{"formula": "SnV3", "sg": "Cmcm", "expt.": "SnV3 (Pm-3n): volume 15.39 Å³/atom (diffraction)", "xc": "r²SCAN", "average volume per atom [A^3/atom]": 15.7}
{"formula": "Ni2La3B2N3", "sg": "I4/mmm", "case": "(112) surface, nonmagnetic calculation", "xc": "r²SCAN", "E_surf [J m-2]": 0.98}
{"formula": "NaBiTe2", "sg": "I41/amd", "xc": "r²SCAN+rVV10", "remark": "without LO-TO splitting", "ω_max(Γ) [cm⁻¹]": 173}
{"formula": "La8Ge5Se", "sg": "I-4", "xc": "r²SCAN", "electrical resistivity of a square nanowire 8 nm wide at room temperature (r2SCAN, with any SOC correction) [μΩ cm]": 338.9, "Drude transport lifetime τtr at room temperature [fs]": 5.23, "phonon contribution to the resistivity at 77 K from Ziman's formula with the r2SCAN functional and any spin-orbit coupling (SOC) correction [μΩ cm]": 63.19, "Drude plasma frequency calculated with r2SCAN [eV]": 1.75, "r2SCAN phonon-limited temperature coefficient of resistivity α at room temperature with any correction for spin-orbit coupling [% per K]": 0.344, "resistivity along the most resistive direction divided by that along the least resistive (r²SCAN, any spin-orbit correction included)": 1.01}
{"formula": "NaScCl4", "sg": "Pbcn", "case": "temperature: 300, grain: 20, mass of: Sc, mass: 300.0", "xc": "Boltzmann equation in r²SCAN, with Sc's mass set to 300", "r2SCAN Boltzmann-transport lattice thermal conductivity κ_lat at room temperature, averaged over x, y and z, with the mass of one element artificially changed [W/(m K)]": 0.64, "lattice thermal conductivity along the most conductive direction at room temperature (BTE, r2SCAN, atomic mass of one element changed) [W/(m K)]": 0.85, "lowest directional κL at room temperature (r2SCAN, phonon BTE, mass of one element altered) [W/(m K)]": 0.50, "κL,max/κL,min at room temperature (r²SCAN, BTE, mass of one element modified)": 1.69, "κ_lat (avg., isotopically pure, 300 K, r2SCAN-BTE, mass of one element modified) [W/(m K)]": 0.64, "mean fractional linewidth ⟨Γ/ω⟩ at room temperature from the phonon BTE (r2SCAN, one element assigned a different mass) [%]": 6.49}
{"formula": "TaHfSe", "sg": "P4/nmm", "xc": "vdW-DF-cx", "ΔEf [eV/atom]": -0.78}
{"formula": "GaIn2Ba8", "sg": "C2/m", "xc": "PBEsol", "net spin moment [μB/atom]": 0.00}
{"formula": "ZrSiPo", "sg": "P4/nmm", "case": "spin-orbit: if heavy", "xc": "Ziman's formula (on r²SCAN's electron-phonon coupling, with PBEsol's spin-orbit correction)", "r2SCAN phonon-limited temperature coefficient of resistivity α at room temperature with any correction for spin-orbit coupling [% per K]": 0.380}
{"formula": "Ga2ZnAu2", "sg": "P6_3/mmc", "xc": "Meep, on r²SCAN", "dense L/S contrast of the mask [%]": 94.2, "mask-induced best-focus difference between two pitches [nm]": 14.8}
{"formula": "HgCu2SiSeS3", "sg": "Cm", "case": "temperature: 300, mass of: Hg, mass: 65.4", "xc": "Boltzmann equation in the hybrid HSE06, with Hg's mass set to 65.4", "average κL at room temperature (HSE06 BTE, one element's mass modified) [W/(m K)]": 2.57, "largest eigenvalue of the κl tensor at room temperature (Peierls–Boltzmann equation, HSE06, mass of one species rescaled) [W/(m K)]": 3.08, "lattice thermal conductivity along the least conductive direction at room temperature (BTE, HSE06, atomic mass of one element changed) [W/(m K)]": 1.84, "κL,max/κL,min at room temperature (HSE06 phonon BTE, mass of one element altered)": 1.67, "average isotopically pure lattice thermal conductivity at room temperature (BTE, HSE06, atomic mass of one element changed) [W/(m K)]": 2.58, "average phonon linewidth-to-frequency ratio at room temperature from the HSE06 Boltzmann transport equation with the mass of one element altered [%]": 4.26}
{"formula": "Sc2GeTe4", "sg": "R-3m", "xc": "Meep, on r²SCAN with the gap of HSE06", "wire-grid polarisation extinction ratio for 193 nm light [dB]": 7.5, "optical transmission through the wire-grid polarizer (WGP) at 193 nm [%]": 22}
{"formula": "SnLi2Se3", "sg": "Cc", "xc": "r²SCAN+rVV10", "calculated minimum direct band gap [eV]": 1.69}